| Formula | Symmetry | System | Theory | Remark | Result | measured |
|---|---|---|---|---|---|---|
| NaGaSi (11-20) | P63/mmc | 6.1 Å thin film | HSE | doubtful: the gap is so narrow that the bands may be crossed or inverted | computed smallest direct gap 0.390 eV | - |
| RbBS2 (10-11) | R-3c | 11.2 Å thin film | HISS+SOC | - | computed smallest direct gap 4.003 eV | - |
| Nb2Te3 | P21/m | (010) surface, 3.6 Å film | HSE12s | - | computed smallest direct gap 0.430 eV | - |
| RbTlCdSe2 | C2/m | - | HISS | - | computed smallest direct gap 2.596 eV; hole mass (harmonic mean over directions) 1.012 m_e | - |
| SrYAgSSe2 | Cmcm | - | HSE03 | - | computed smallest direct gap 2.475 eV | - |
| CdI2-type SiS2 | P-3m1 | sheet, 3 layers | rMS-RPBEl | - | computed smallest direct gap 2.410 eV | - |
| ZrSn2Se6 | R-3 | two-dimensional crystal, 1-layer | HSE06+D3 | - | computed smallest direct gap 1.381 eV | - |
| yttrium zirconate | C2/m | - | HSE | - | computed smallest direct gap 6.079 eV | - |
| ordered SnS0.5Se1.5 | Pmn21 | - | r2SCAN+rVV10 | - | computed smallest direct gap 1.049 eV | - |
| MgCdSeTe | R3m | - | GGA-PBEsol | - | computed smallest direct gap 0.956 eV | - |
| BaAl2Te4 (100) | P4/nbm | 4.2 Å thin film | GW (G0W0@PBEsol) | - | computed smallest direct gap 4.236 eV | - |
| Ruddlesden-Popper distrontium titanate (100) | I4/mmm | 7.7 Å thin film | GGA-PBEsol | - | computed smallest direct gap 2.696 eV | - |
| gamma′-gallium monoselenide | - | two-dimensional crystal, 3L | r2SCAN+D3(BJ) | - | computed smallest direct gap 1.687 eV | bulk GaSe (phase not stated): smallest direct gap = 2.13 eV (single crystal, 10 K, direct, at zone centre, n=1 exciton energy plus binding energy, excitonic reflection spectrum) |
| SrMgGe | Pnma | (100) surface, 7.8 Å film | HSE | - | computed smallest direct gap 0.229 eV | - |
| MgCdS2 | P-4m2 | (100) surface, 10.2 Å film | HLE17 | - | computed smallest direct gap 3.068 eV | - |
| Tl2ZnF4 (001) | I4/mmm | 6.9 Å thin film | HISS | - | computed smallest direct gap 5.810 eV | - |
| CsHSe (110) | P21/m | 10.8 Å thin film | HSE | - | computed smallest direct gap 3.605 eV | - |
| orthorhombic inverse perovskite Sr3SiO (001) | - | 7.0 Å thin film | HSE12s | - | computed smallest direct gap 0.353 eV | Sr3SiO (Pnma): optical gap = 0.84 eV (from a Tauc plot for a direct gap, at room temperature, by diffuse reflectance, on a pressed powder) |
| IrNiO4 | - | slab cut parallel to the (001) plane, film thickness ~10 Å, plane indexed on the ordered lattice, S replacing the outermost O atoms | HSE | doubtful: the cells may be in different spin or electronic states, so their differences needn't come from the stated change | computed smallest direct gap 0.533 eV | - |
| Y2ScInN4 | Pmm2 | - | HSE | - | computed smallest direct gap 1.580 eV | - |
| ZnSeF | C2 | (100) surface, 13.6 Å film | HSE | - | computed smallest direct gap 2.337 eV | - |
| GaAl2AsSb2 (010) | Cm | 6.4 Å thin film | HSE | - | computed smallest direct gap 1.029 eV | - |
| Bi5Sb7 | - | slab cut parallel to the (010) plane, ~13 Å slab cut parallel to the {11-20} planes of the hexagonal parent structure | HSE | - | computed smallest direct gap 0.542 eV | - |
| ordered HgSe0.5Te0.5 (110) | Pmn21 | 12.0 Å thin film | HSE12s | - | computed smallest direct gap 1.779 eV | - |
| PbClBr | Pnma | - | HISS | - | computed smallest direct gap 4.895 eV | - |
| zinc monoxide (010) | Pbca | 9.6 Å thin film | vdW-DF2 | - | computed smallest direct gap 1.257 eV | bulk ZnO (hexagonal, P63mc): band gap = 3.3 eV |
| CsZnBr3 (001) | C2/m | 11.6 Å thin film | HSE | - | computed smallest direct gap 5.280 eV | - |
| VMoNbS6 | Cm | two-dimensional crystal, 1-layer | rVV10 | doubtful: the gap is so narrow that the bands may be crossed or inverted | computed smallest direct gap 0.128 eV | - |
| MgCd3S3Se | Cm | - | r2SCAN+rVV10 | - | computed smallest direct gap 1.671 eV | - |
| Sn4GeS5Se5 | Cm | two-dimensional crystal, 2L | r2SCAN+rVV10 | - | computed smallest direct gap 0.761 eV | - |
| Ta2Cr2O11 | R-3m | two-dimensional crystal, 1-layer | LDA+U | - | computed smallest direct gap 1.926 eV | - |
| TlSe-type thallium indium telluride | - | - | rSCAN | - | computed smallest direct gap 0.730 eV | - |